First-principles data

| crystal | space group | case | method | remark | V/N [Å^3/atom] | lab value |
|---|---|---|---|---|---|---|
| ScTaGa | P4/nmm | - | SevenNet-l3i5 (machine-learned potential) | - | 19.6 | - |
| trigonal silver thioaluminate | No. 156 | - | HSE06 hybrid DFT | - | 18.4 | volume = 18.14 Å³/atom (diffraction) |
| trigonal TiSi$_3$C$_4$ | No. 156 | - | PET-MAD-S 1.6 (machine-learned potential) | - | 11.0 | - |
| trigonal CsCdTlCl$_6$ (cesium cadmium thallium chloride) | No. 149 | -0.75% biaxial strain in the (0001) plane | rev-vdW-DF2 | - | 34.7 | - |
| orthorhombic MgAgAsO$_4$ | No. 63 | - | HSE06 hybrid DFT | - | 12.2 | - |
| trigonal CoNiW$_2$Sb$_4$ (cobalt nickel tungsten antimonide) | No. 164 | - | DFT-LDA | - | 17.8 | - |
| Au2AgCoIn2 | C2, #5 | - | DFT-LDA | not the ground state; doubtful | 17.2 | - |
| orthorhombic BaLaAgS$_3$ (barium lanthanum silver sulfide) | No. 63 | - | PET-OMat-S (machine-learned potential) | - | 26.7 | - |
| CsCl-type YAl | - | - | SevenNet-l3i5 (machine-learned potential) | - | 23.4 | - |
| Cu2HgSiSe2S2 | Fmm2 | - | HISS | - | 20.9 | - |
| orthorhombic RbAuS (rubidium gold sulfide) | No. 63 | - | r2SCAN meta-GGA | - | 30.3 | volume = 29.63 Å³/atom (diffraction) |
| tetragonal Ag$_2$ZnHfTe$_4$ (silver zinc hafnium telluride) | No. 82 | - | N12 | - | 31.4 | - |